Task: estimate the r2SCAN meta-GGA result for ZnMg3SeTe3 in Pmm2.
Answer: calculated Eg (direct) 2.123 eV

Q: What does r2SCAN+D3(BJ) give for Mg5S4Te in R3m?
A: The calculated Eg (direct) is 1.840 eV.

Task: estimate the M06-HF result for RhRbTe2 in R-3m.
Answer: calculated Eg (direct) 5.586 eV

When HgS (P3221) is measured, the band gap is 2.03 eV (α, direct).
Q: What does HSE06+D3(BJ) give for cinnabar (HgS) in P3221?
A: The calculated Eg (direct) is 2.321 eV.

Task: estimate the GW (G0W0@r2SCAN) result for Al5GaPAs5 in P3m1 (-1.2% isotropic strain within the (0001) plane).
Answer: calculated Eg (direct) 2.552 eV

Task: estimate the B3LYP result for Cu3VS3Se in R3m (+1.5% uniaxial strain along [11-20], other dimensions held).
Answer: calculated Eg (direct) 2.547 eV, strain energy per atom 0.886 meV/atom and σ (uniaxial, tension positive) 0.844 GPa

Q: What does GW (G0W0@PBEsol) give for SbN9 in R-3 (external pressure of 6 GPa)?
A: The calculated Eg (direct) is 3.566 eV.

Q: What does HISS give for Cl in Cmce (external pressure of 8 GPa)?
A: The calculated Eg (direct) is 4.982 eV.

Q: What does r2SCAN meta-GGA give for CaSr3O4 in Pm-3m (uniaxial strain ε = -0.5% along [001])?
A: The calculated Eg (direct) is 3.752 eV.

Task: estimate the evGW@r2SCAN result for SrMoO4 in Cmcm.
Answer: calculated Eg (direct) 7.352 eV

Task: estimate the HSE06 hybrid DFT result for Al2SSeTe in Cm.
Answer: calculated Eg (direct) 2.158 eV

In experiments on ScNbO4 (monoclinic wolframite-type, P2/c), the band gap is 4.8 eV (powder, UV-vis diffuse reflectance).
Task: estimate the DFT-LDA result for ScNbO4 in C2/m.
Answer: calculated Eg (direct) 3.606 eV

Q: What does TASK give for ScLuLa2O6 in P21/c?
A: The calculated Eg (direct) is 5.289 eV.

Q: What does HSE06 hybrid DFT give for PtSnO4 in I41md?
A: The calculated Eg (direct) is 2.711 eV.

Q: What does DD-r2SCANH give for TiAgNaRb2S4 in C222 (at the lattice parameters of Rb2NaAgTiSe4)?
A: The calculated Eg (direct) is 4.106 eV.

Measurements on unstrained ZrBaO3 (cubic perovskite, Pm-3m) find a smallest direct gap of 4.89 eV (UV-visible transmittance).
Q: What does GW (G0W0@HSE06) give for cubic ZrBaO3 (+2% axial strain along [001] at fixed cross-section)?
A: The calculated Eg (direct) is 5.388 eV.